First-principles data

TiMoSSe3 in P3m1, +0.8% biaxial strain in the (0001) plane
functional: HSE06+D3(BJ)
calculated band-gap energy: 0.00 eV

MgSe in P42/mnm
functional: HSE06
calculated band-gap energy: 3.61 eV
lab value: MgSe (zincblende, F-43m): band gap = 4.0 eV

tetragonal SnHg$_{2}$MgTe$_{4}$ in I-4, tetragonal
functional: HSE06
calculated band-gap energy: 0.94 eV

rhombohedral TaNbCo$_{3}$Cu in R3m, rhombohedral
functional: HSE12s
calculated band-gap energy: 0.00 eV

monoclinic LuAlCl$_{6}$ in C2, monoclinic
functional: HSE06+D3
calculated band-gap energy: 6.19 eV

orthorhombic ZrPdAuAl in Imm2, orthorhombic
functional: r2SCAN-L
calculated band-gap energy: 0.00 eV

Nb2Ru3 in I4/mmm
functional: HSE06
calculated band-gap energy: 0.00 eV
lab value: Nb2Ru3 (phase not stated): band gap = 0 eV (a metal, no gap)

tetragonal InP$_{2}$O$_{4}$Br in P4/mmm, tetragonal
functional: r2SCAN+D4
calculated band-gap energy: 0.00 eV

Heusler TaCo$_{2}$Al, biaxially strained by -2.25% in the (001) plane
functional: r2SCAN+rVV10
calculated band-gap energy: 0.00 eV

monoclinic ordered CdS$_{0.25}$Se$_{0.75}$ in Pm, monoclinic
functional: HSE06
calculated band-gap energy: 1.64 eV

trigonal HfSn$_{2}$Te$_{6}$ in P-3m1, trigonal, biaxially strained by +2% in the (0001) plane
functional: r2SCAN+SOC
calculated band-gap energy: 0.00 eV

rhombohedral ordered Sn$_{0.875}$Si$_{0.125}$ in R3m, rhombohedral, biaxially strained by +0.75% in the (11-20) plane
functional: r²SCAN
calculated band-gap energy: 0.00 eV

GaN in P42/mnm, at 8 GPa
functional: HSEsol
calculated band-gap energy: 3.38 eV
lab value: GaN (P63mc) at ambient pressure: band gap = 3.34 eV

tetragonal WO3 in P4/ncc, -3% uniaxial strain along [110]
functional: HSE06
calculated band-gap energy: 2.53 eV
lab value: unstrained WO3 (phase not stated): band gap = 2.8 eV (orthorhombic)

hexagonal LaRhP in P-6m2, hexagonal
functional: HSE06
calculated band-gap energy: 0.00 eV
lab value: LaRhP (I41md): band gap = 0 eV (a metal, no gap)

hexagonal BN, uniaxial strain ε = -0.75% along [1-100]
functional: r2SCAN+rVV10
calculated band-gap energy: 4.71 eV
lab value: unstrained BN (hexagonal, P63/mmc): band gap = 6.4 eV (approximate)